Calculated properties

| formula | space group | case | method | remark | result | measured |
|---|---|---|---|---|---|---|
| BaAg₂InSe₄ | I4̄2m, No. 121 | neutral vacancy on the In sublattice (VIn), 32-site supercell | DFT-r2SCAN | - | density of states within about 0.4 eV of the Fermi level 0.386 states/eV per atom | - |
| Ti₂Nb₂C₃N | R3̄m, No. 166 | (112̄0) facet, slab thickness = 7.7 Å | DFT-HSE06 | - | computed band gap 0.00 eV | - |
| Pd₈AgZn₂ | C2/m, No. 12 | (100) facet, slab thickness = 6.5 Å | DFT-HSE06 | - | work function 4.64 eV | - |
| Hf₄ZrFe₅ | P4/mmm, No. 123 | (110) facet, slab thickness = 8.8 Å | DFT-PBEsol | - | work function 4.32 eV | - |
| Mg4RhPd2Au | R-3m | - | r2SCAN+SOC | - | density of states within about 0.4 eV of the Fermi level 0.349 states/eV per atom | - |
| Ti₄SiBi₂ | I4/mcm, No. 140 | (101) facet, slab thickness = 6.6 Å | optB88-vdW | - | density of states within about 0.2 eV of the Fermi level 1.161 states/eV per atom | - |
| Mo6IrCu | Pm-3 | Ag substituting for Cu, 1 in 4 | DFT-PBEsol | - | substitution energy 0.89 eV | - |
| Ti₂TaSb | P4₂/mmc, No. 131 | substitutional Nb on the Ta site (NbTa), 1 out of 8 | SevenNet-0 (machine-learned potential) | - | substitution energy -0.24 eV | - |
| Ta2NbSi3C6 | P3m1 | Ge substituting for C (site 6 of 6), 1 in 24 | DFT-HSE06 | - | substitution energy 3.10 eV | - |
| Zr₃Se₄Te₂ | C2/m, No. 12 | 2D form, layer count 1 | MS1 | - | computed band gap 0.15 eV | - |
| holmium arsenate | I4₁/amd, No. 141 | (100) facet, slab thickness = 10.6 Å | DFT-PBEsol | - | ionization potential 6.56 eV | - |
| Na3AsS4 | Pmn21 | - | r2SCANh | - | median energy of the optical transitions 7.729 eV | - |
| Bi₂OS₂ | P4/nmm, No. 129 | - | rVV10 | - | lattice constant a 4.009 Å; lattice constant c 14.16 Å | a = 3.961, c = 13.808 Å (powder XRD) |
| La7In | Fm-3m | neutral In vacancy, 32-atom cell, La-rich | DFT-r2SCAN | doubtful | defect formation energy 0.88 eV | - |
| KNa2CrO4 | I-42m | - | DFT-r2SCAN | - | volume 14.7 Å³ per atom | - |
| Ba₂Pt₆GeAs | R3̄m, No. 166 | (112̄0) facet, slab thickness = 10.0 Å | r2SCAN+SOC | - | computed band gap 0.00 eV | - |
| YHOSe | P21/m | (100) surface, 20.6 Å film | HISS | - | computed smallest direct gap 4.027 eV | - |
| LaGa₆Al | P4/mmm, No. 123 | substitutional Sn on the Ga site (SnGa) (next to 2 Al and 3 Ga), 1 out of 24 | DFT-HSE06 | - | density of states within about 0.4 eV of the Fermi level 0.285 states/eV per atom | - |
| Y₄BS₃ | Cmmm, No. 65 | - | r2SCAN-L | - | density of states within about 0.4 eV of the Fermi level 0.280 states/eV per atom | - |
| Y₂I₃ | C2/m, No. 12 | substitutional La on the Y site (LaY) (9-fold site), 1 out of 12 | vdW-DF | - | computed widest gap near the Fermi level 0.577 eV; computed gap between filled and empty levels 0.577 eV | - |
| Mg₃Sc₂Co₂ | P2/m, No. 10 | - | HSEsol+SOC | - | density of states within about 0.4 eV of the Fermi level 0.405 states/eV per atom | - |
| Sc₃PtGa₂Al₃ | P6̄2m, No. 189 | neutral interstitial Al (Alᵢ), 27-site supercell | DFT-r2SCAN | - | largest shift of a host atom 1.057 Å | - |
| Ag₂CuInS₄ | I4̄, No. 82 | (100) facet, slab thickness = 14.0 Å | HSEsol | - | density of states within about 0.2 eV of the Fermi level 0.395 states/eV per atom | - |
| WInO₄ | Cmmm, No. 65 | (010) facet, slab thickness = 3.5 Å | DFT-r2SCAN | - | mean distance to the nearest neighbour 1.979 Å; distance between the film's outermost nuclei 2.445 Å; shortest distance between two atoms 1.953 Å | - |